Simulation summary

Q: What does PBE give for the (100) surface of HfTiN (Cmmm) (10.4 Å film)?
A: The DOS near EF (about ±0.2 eV) is 0.701 states/eV per atom.

Task: estimate the r²SCAN+rVV10 result for Hf substituting for Sc in YScTa2O8 (P2) (1 in 4).
Answer: net spin magnetisation per cell 1 Bohr magnetons and maximum spin magnetic moment on a single atom 0.077 Bohr magnetons

Q: What does r2SCAN give for Al2In2PAs2Sb (Cmmm)?
A: The DOS near EF (about ±0.4 eV) is 0.394 states/eV per atom.

Q: What does PBE give for a (100) film of VO2 (about 11 Å thick, with S for the outermost O)?
A: The magnetization M is 0.33 μ_B/atom.

Q: What does r2SCAN give for Ba2CaMoO6 (Fm-3m)?
A: The length of lattice vector a is 8.403 Å, the volumetric mass density is 5.673 g cm⁻³, the mean distance to the closest neighbouring atom is 2.168 Å and the smallest interatomic separation is 1.922 Å.
Measurements on it find a = 8.38 Å.

Q: What does rev-vdW-DF2 give for an ultrathin sheet of SnGeSSe (P21/m) (thickness 1 layer)?
A: The electron affinity is 3.97 eV.

Task: estimate the PBEsol result for Ru4CuAg3 (R-3m).
Answer: calculated bandgap energy 0.00 eV

Q: What does RPBE give for YSc2AlN4 (I-4m2) (remark: doubtful: it includes the strain energy of another functional's geometry)?
A: The energy of mixing ΔE_mix (reference states: YSc3N4 and YAl3N4, both in space group I4/mmm) is 66.20 meV/atom.

Task: estimate the PBE result for a Mg-on-Na substitution in Na6MnCl8 (Fm-3m) (Mg doping level: 16.7%) (remark: doubtful: the moment doesn't fit the electron count, so bands are partly filled on this k-mesh).
Answer: net spin magnetisation per cell 4.35 Bohr magnetons and maximum spin magnetic moment on a single atom 3.984 Bohr magnetons

Task: estimate the revPBE result for the (0001) surface of CoCu2 (P-3m1) (12.7 Å film).
Answer: magnetization M 0.53 μ_B/atom

Task: estimate the LDA result for KYC4 (C2/m) (remark: doubtful: it includes the strain energy of another functional's geometry).
Answer: E_f 0.31 eV/atom

Task: estimate the PBEsol result for Ga6AsN5 (P31m).
Answer: hole effective mass mh* harmonically averaged over directions 0.341 m_0 and energy of mixing ΔE_mix (reference states: GaN and GaAs, both in space group P63mc) 143.2 meV/atom

Task: estimate the PBEsol result for WRe (Cmmm).
Answer: length of lattice vector a 3.115 Å, cell length b 4.435 Å and cell length c 4.395 Å

Task: estimate the r2SCAN result for GaAlPAs (P3m1).
Answer: length of lattice vector a 3.926 Å, cell length c 12.92 Å, volumetric mass density 3.900 g cm⁻³, mean distance to the closest neighbouring atom 2.398 Å and smallest interatomic separation 2.374 Å

Q: What does rev-vdW-DF2 give for a sheet of α-GeSe (Pnma) (4 layers)?
A: The mean distance to the closest neighbouring atom is 2.573 Å, the out-of-plane distance between the outermost atoms is 19.18 Å and the mean layer spacing is 5.517 Å.

Task: estimate the MACE-MPA-0+D3(BJ) (machine-learned potential) result for Sc2InAlN4 (Cm).
Answer: compression modulus 218 GPa

Q: What does PBE+D3 give for ZnGeCSe (R3m)?
A: The DOS near EF (about ±0.4 eV) is 0.049 states/eV per atom.

Q: What does HSE06@PBE give for the (11-20) surface of CaMgS2 (R-3m) (7.7 Å thick film)?
A: The VBM depth below vacuum is 5.47 eV.

Q: What does PBEsol give for the (100) surface of RhCo (C2/m) (16.6 Å thick film)?
A: The vacuum work function is 5.17 eV.

Q: What does r²SCAN+rVV10 give for an ultrathin sheet of Bi2Te3 (R-3m) (thickness 1 layer)?
A: The VBM depth below vacuum is 5.60 eV.
In the lab, Bi2Te3 (R-3m) shows an ionisation energy of 5.3 eV (photoemission threshold).

Task: estimate the r²SCAN+D3(BJ)-ATM result for a Br-on-Te substitution in InGa3TeSe3 (P3m1) (-0.75% biaxial strain in the (0001) plane (indexed on the ordered cell), 1 in 4) (remark: doubtful).
Answer: energy of substitution 0.30 eV

Task: estimate the PET-MAD-S 1.6 (machine-learned potential) result for a neutral La-on-Y antisite in LaYNi2C4 (Pmm2) (32-atom cell, from the pure elements).
Answer: energy of formation 0.10 eV

Q: What does r2SCAN give for the (11-20) surface of Si2GeSn (R3m) (6.2 Å layer with hydrogen surface passivation)?
A: The electron affinity is 3.14 eV.

Task: estimate the PBEsol result for the (110) surface of CrRuCuIn (P4mm) (6.8 Å thick film) (remark: not the ground state; doubtful).
Answer: magnetization M 0.62 μ_B/atom